Simulation summary

Formula; Symmetry; Case; experimental value; Method; Remark; Result
Hg2SeTe; R3m; neutral Se vacancy, 28-atom cell; -; GGA-PBEsol; -; "mean outward relaxation of the nearest neighbours around the defect -0.144 angstrom; maximum host-atom displacement 2.368 angstrom"
GeSb2S2Te2; -; neutral antisite S on the Te sublattice (STe) (next to 3 Sb) in a sheet, 28-atom simulation cell; -; GGA-PBEsol; doubtful; ionization potential 5.18 eV
wurtzite MgO; P63mc; -; MgO (Fm-3m): band gap = 7.8 eV; HSE06@PBE; -; theoretical minimum vertical band gap 4.989 eV
Zn2PI; R3m; isolated sheet, 3 monolayers; -; HSE06@PBE; doubtful; ionization potential 5.00 eV
ordered InSe0.75S0.25; C2/m; -; -; PET-OMAD-S+D3(BJ) (machine-learned potential); -; frequency of the lowest Γ-point optical mode (negative values denote imaginary frequencies) 21.70 cm-1
MoTiC; P3m1; -; -; GGA-PBEsol; -; formation enthalpy -0.51 eV/atom
TaFeBa2O6; P4/mmm; substitutional H impurity at the O site (HO) (next to 2 Fe), with 16.7% hydrogen; -; GGA-PBE; doubtful; "net magnetic moment of the simulation cell (spin only) 2.135 μB; largest local spin magnetic moment μ_spin 1.980 μB"
CrFeAs2; Pmc21; (010) surface, 18.1 Å film; -; GGA-PBEsol; -; "mean nearest-neighbour distance 2.331 angstrom; height difference between the highest and lowest nuclei in the film 16.78 angstrom; minimum atomic pair distance r_min 2.255 angstrom"